Q: What does HSE06 give for rhombohedral Al2N8Sc3Y3 in R3m (uniaxial [1-100] strain of -0.75%)?
A: The volume is 11.7 Å³/atom.

Task: estimate the PET-OMAD-S (machine-learned potential) result for monoclinic AsB8P3Sb4 in C2.
Answer: energy of formation 0.05 eV/atom

Q: What does HSE06 give for tetragonal Ba4Mg3Zn in P4/mmm (remark: without LO-TO splitting)?
A: The top optical phonon is 155 cm-1.

Task: estimate the r2SCAN result for Ru6Pt6CuNi3 in Fmm2.
Answer: density 15.42 g/cm³, mean distance to the nearest neighbour 2.620 Å, lattice constant a 8.690 Å, lattice constant b 10.67 Å, lattice constant c 9.368 Å and mean distance from the Pt site to its 12 nearest neighbours 2.685 Å

In the lab, CdSe0.6Te0.4 (hexagonal, P63mc) shows a band gap of 1.55 eV (film, optical absorption).
Task: estimate the HSE06 result for monoclinic Cd5Se3Te2 in C2/m (pressurized to 1.5 GPa).
Answer: calculated band gap 0.00 eV

Q: What does vdW-DF2 give for tetragonal AISe in P42/m (uniaxial [100] strain of +0.5%)?
A: The hole mass (harmonic mean over directions) is 1.323 m_e.

Task: estimate the HSE06 result for monoclinic In4NiPd5 in C2/m.
Answer: calculated band gap 0.00 eV

As measured, PbO2 (P42/mnm) has a volume of 13.87 Å³/atom (diffraction).
Q: What does MACE-MPA-0 (machine-learned potential) give for beta-plumbic oxide in P42/mnm?
A: The volume is 14.9 Å³/atom.